DFT results

| Crystal | Symmetry | experiment | Theory | Energy of formation [eV per atom] |
|---|---|---|---|---|
| tetragonal Mg<sub>6</sub>InSn | P4/mmm, no. 123 | - | r²SCAN | -0.12 |
| tetragonal LaYSe<sub>2</sub> | P4/mmm, no. 123 | - | r2SCAN+rVV10 | -2.11 |
| rhombohedral Au<sub>3</sub>Bi | R-3m, no. 166 | - | r²SCAN | 0.05 |
| monoclinic potassium hexabromostannate(IV) | P2<sub>1</sub>/c, no. 14 | formation enthalpy -1214 kJ/mol, or -1.398 eV per atom (at 298 K, by solution calorimetry) | r2SCAN+rVV10 | -1.36 |
| rhombohedral BaTcF<sub>6</sub> | R-3, no. 148 | - | r²SCAN | -3.22 |
| triclinic C<sub>24</sub>H<sub>12</sub>Cl<sub>4</sub>N<sub>4</sub>O<sub>2</sub>S<sub>8</sub> | P-1, no. 2 | - | r2SCAN+rVV10 | 0.02 |
| cubic Na<sub>2</sub>MoO<sub>3</sub>(SeO<sub>3</sub>) | P2<sub>1</sub>3, no. 198 | - | r²SCAN | -1.82 |
| monoclinic NaTlCuCl<sub>6</sub> | C2, no. 5 | - | r2SCAN+U+rVV10 | -1.08 |
| orthorhombic Pd<sub>3</sub>Pt<sub>3</sub>Zn<sub>2</sub> | Pmmm, no. 47 | - | r²SCAN | -0.34 |
| tetragonal Ca<sub>2</sub>LaGaO | P4/mmm, no. 123 | - | r²SCAN | -1.54 |
| Co5NiPt4 | Pmmm | - | r²SCAN | -0.10 |
| orthorhombic C<sub>3</sub>H<sub>10</sub>Cl<sub>2</sub>N<sub>2</sub>Pd | Pbcm, no. 57 | - | r2SCAN+rVV10 | -0.38 |
| monoclinic C<sub>6</sub>H<sub>4</sub>Cl<sub>2</sub>O<sub>2</sub> | P2<sub>1</sub>/c, no. 14 | - | r2SCAN+rVV10 | -0.35 |
| monoclinic C<sub>12</sub>H<sub>13</sub>NO<sub>5</sub> | P2<sub>1</sub>, no. 4 | - | r2SCAN+rVV10 | -0.31 |
| triclinic C<sub>19</sub>H<sub>11</sub>NO<sub>3</sub> | P-1, no. 2 | - | r2SCAN+rVV10 | -0.12 |
| orthorhombic Pd<sub>3</sub>SnTe | Pmc2<sub>1</sub>, no. 26 | - | r²SCAN | -0.38 |